Simulation summary

Task: estimate the PET-OMAD-S (machine-learned potential) result for Ca2Cu4SiGe (P-3m1, #164).
Answer: V/N 17.7 Å³/atom

Q: What does r2SCAN give for PtPS (P2_13, #198)?
A: The V/N is 16.6 Å³/atom.

Experiment gives BiVO4 (Pbcn) a volume of 13.51 Å³/atom (diffraction).
Q: What does HSE06 give for tetragonal scheelite BiVO4 (I41/a)?
A: The V/N is 12.7 Å³/atom.

Task: estimate the PET-MAD-S 1.6 (machine-learned potential) result for TiIrSi (P-62m, #189).
Answer: V/N 14.4 Å³/atom

Task: estimate the r2SCAN+D3(BJ) result for VSn3Se8 (P-3m1, #164).
Answer: V/N 24.6 Å³/atom

Task: estimate the SevenNet-l3i5 (machine-learned potential) result for MgCe2Cu2 (P4/mbm, #127).
Answer: V/N 22.2 Å³/atom

Q: What does PBEsol give for Zn3S2Te (P3m1)?
A: The V/N is 22.0 Å³/atom.

Task: estimate the HSE06 result for MnSbS2Cl (Pnma, #62) (remark: not the ground state).
Answer: V/N 23.0 Å³/atom

Q: What does SevenNet-0 (machine-learned potential) give for Ti3AlO (Cmcm, #63)?
A: The V/N is 14.0 Å³/atom.

Q: What does optPBE-vdW give for HgIn4Sb4Se (Cm)?
A: The V/N is 36.0 Å³/atom.

Q: What does SevenNet-0 (machine-learned potential) give for TaPt5 (C2/m, #12)?
A: The V/N is 16.0 Å³/atom.

Q: What does PET-OMat-S (machine-learned potential) give for ZrTiSiGe (Pm, #6)?
A: The V/N is 17.1 Å³/atom.